Simulation summary

compound & space group & case & functional & remark & result & observed \\
\hline
Sr3Pd4H12 & P4/mmm & - & DFT (r2SCAN) & - & computed band gap 0.00 eV & - \\
Sc3ZrO6 & P21/m & (10-3) surface & DFT (r2SCAN) & perhaps lowered by a distortion & surface energy 1.36 J/m² & - \\
NbZr₂O₂N₃ & Cmcm & - & hybrid DFT (HSE06) & - & formation energy -2.12 eV per atom & - \\
ilmenite-type MnNiO₃ (0001) surface & R3̄ & - & DFT (r2SCAN) & - & surface energy 1.03 J/m² & - \\
Y₂Ac₃Al₃O₁₂ (yttrium actinium aluminum oxide) & Ia3̄d & - & DFT (r2SCAN) & - & computed band gap 3.73 eV & - \\
A15 IrNb₃ & - & - & DFT (r2SCAN) & - & volume 17.1 Å³ per atom & volume = 16.92 Å³/atom (diffraction) \\
CaBa₂O₂Br₂ & I4/mmm & - & DFT (r2SCAN) & - & net magnetic moment 0.00 μB per atom & - \\
Ti3Ni12Sb & Im-3m & interstitial C & DFT (r2SCAN) & - & binding energy of one added C atom -1.26 eV; volume that one added C atom takes up 8.5 Å³; change of the cell's net moment with one C atom added 0.00 μB & - \\
La₄Gd₁₂Al₁₆O₄₇ (lanthanum gadolinium aluminum oxide) & Pm & - & DFT (r2SCAN) & - & bulk modulus 192 GPa & - \\
Li₂PtAl intermetallic & F4̄3m & - & DFT (r2SCAN) & - & formation energy -0.73 eV per atom & - \\
SiO₂ & I4̄2d & - & r2SCAN+rVV10 & - & hole self-trapping energy 0.82 eV; depth of the self-trapped hole's level 2.29 eV & - \\
ZrNb₂Cl₆ (zirconium niobium chloride) & P1̄ & - & hybrid DFT (HSE06) & - & computed band gap 1.43 eV & - \\